PBEsol run on CaCoSi2O6 [C2/c], -1% uniaxial strain along [010] finished: volume = 10.9 Å³ per atom [expt.: unstrained CaCoSi2O6 (C2/c): volume 11.09 Å³/atom (diffraction)]
PET-OMat-S+D3(BJ) (machine-learned potential) run on AsCaIMg [Pmm2] finished: volume = 35.5 Å³ per atom
MEAM (force field) run on MnFe3 [P4/mmm], +1% biaxial strain in the (100) plane finished: volume = 12.0 Å³ per atom
r2SCAN run on NbW2Mo2 [Cm] finished: volume = 16.2 Å³ per atom
PBE run on Ba3In2O6 [I4/mmm], -1.2% uniaxial strain along [001] finished: volume = 18.0 Å³ per atom [expt.: unstrained Ba3In2O6 (I4/mmm): volume 17.33 Å³/atom (diffraction)]
rigid-ion Morse (force field) run on Mg4O8SnZr [F-43m] finished: volume = 11.9 Å³ per atom
r2SCAN+D3(BJ)-ATM run on ordered AlAs0.5Sb0.5 [P3m1] finished: volume = 25.8 Å³ per atom
PBEsol run on AlAsGaP [Pmm2], under uniaxial strain of -2.4% in the [010] direction finished: volume = 21.2 Å³ per atom
PET-OMAD-S (machine-learned potential) run on Ge2Se3Sn [Cm] finished: volume = 23.6 Å³ per atom
PBEsol run on BeCd4Mg2Se7 [R3m] finished: volume = 26.0 Å³ per atom
PET-MAD-S 1.6 (machine-learned potential) run on AlHfLuNb [Pmm2] finished: volume = 20.7 Å³ per atom
PET-OMat-S (machine-learned potential) run on PdAg4Cd2In [R-3m] finished: volume = 18.9 Å³ per atom
revPBE run on Mo3Ta [Pm-3n] finished: volume = 16.8 Å³ per atom
PET-MAD-S 1.6 (machine-learned potential) run on GeNiPtSi [P21/m], under uniaxial strain of +3% in the [010] direction finished: volume = 14.4 Å³ per atom
PBE run on CdLi2O4Si [C2/m], -1.2% (001) biaxial strain finished: volume = 9.9 Å³ per atom [expt.: unstrained CdLi2O4Si (Pnma): volume 11.11 Å³/atom (diffraction)]
PBEsol run on ordered Mg0.5Zn0.5 [P63/mmc] finished: volume = 16.8 Å³ per atom
PBE run on C2TaV [P-6m2], P = 3 GPa finished: volume = 10.0 Å³ per atom
PBE run on As4Mn5Rb2 [Cmcm] finished: volume = 21.9 Å³ per atom
WC run on PbSeSnTe [P4/mmm], +1.2% (001) biaxial strain finished: volume = 31.3 Å³ per atom
PET-OMat-S (machine-learned potential) run on AlInN3Sc [Imm2] finished: volume = 11.1 Å³ per atom
PET-OMat-S (machine-learned potential) run on HgMnS2 [Cm] (remark: doubtful) finished: volume = 24.4 Å³ per atom
PBEsol run on NiPtSi2 [Pmn21], under uniaxial strain of -0.75% in the [010] direction finished: volume = 13.4 Å³ per atom
MACE-MPA-0 (machine-learned potential) run on sodium tetrathioarsenate [P-421c], +1.2% (100) biaxial strain finished: volume = 23.1 Å³ per atom
PBEsol run on Zn5SeTe4 [Imm2] finished: volume = 26.6 Å³ per atom
PBEsol run on RuCoPdSi6 [I4mm] finished: volume = 14.4 Å³ per atom
r2SCAN run on N2OTi2 [Cc] finished: volume = 10.5 Å³ per atom
PBEsol run on ordered W3Ga0.5Al0.5 [Pm-3], under uniaxial strain of -2.4% in the [110] direction finished: volume = 15.1 Å³ per atom
PBEsol run on W2CrO9 [Cmmm] finished: volume = 14.3 Å³ per atom
r2SCAN run on Cs2AuTlI6 [P4/mmm], at 4 GPa finished: volume = 37.8 Å³ per atom
LDA run on B2 AgMg finished: volume = 16.9 Å³ per atom [expt.: volume 16.85 Å³/atom (diffraction)]
r2SCAN run on potassium tetrafluoroargentate(II) [I4/mmm], +1.5% (110) biaxial strain finished: volume = 17.6 Å³ per atom [expt.: unstrained K2AgF4 (Cmce): volume 17.95 Å³/atom (200 K, diffraction)]
PBE run on CuInLiS3 [Imm2] finished: volume = 19.3 Å³ per atom